At the HSE06 level, orthorhombic InCaI₃ in Cmcm shows a formation enthalpy of -1.28 eV/atom.
According to r2SCAN, SmRh2Ge2 in I4/mmm has a volume per atom of 17.8 A^3/atom.
According to r2SCAN, rhombohedral CdAgSb₂O₇ in R3m has a formation enthalpy of -1.29 eV/atom.
According to PBEsol, orthorhombic Al₂Ba₃Si₂ in Immm has a net spin moment of 0.00 Bohr magnetons per atom.
When YOF (R-3m) is measured, the band gap is 7.2 eV (powder). According to G0W0 with the Bethe-Salpeter equation (from r²SCAN), rhombohedral YOF in R-3m has a calculated optical energy gap from BSE on top of G0W0 of 6.43 eV, a G0W0-BSE energy of the first direct exciton of 6.43 eV and a calculated E_b of the optical-gap exciton of 1.21 eV.
At the drift-diffusion with HSE06 capture coefficients and radiative matrix elements, and fixed Auger coefficients level, the Ba impurity in a 10 nm Ga₂₄In₁₂N₃₆ layer shows an internal quantum efficiency under 1000 A/cm² injection of 31.0 %.
According to LDA, B in Si(001) at −4% strain under I at Δμ = −0.35 eV has a specific surface energy of 0.574 J m-2, a surface stress (mean) of -0.0527 N/m, a separation from the nearest phase boundary of 0.69 eV and a segregation energy (E_segr) of 0.197 eV.
At the r²SCAN+rVV10 level, monoclinic PbSiF₈(1 0 0) in C2/m shows a semilocal ionization energy of 10.66 eV and a semilocal EA of 7.24 eV.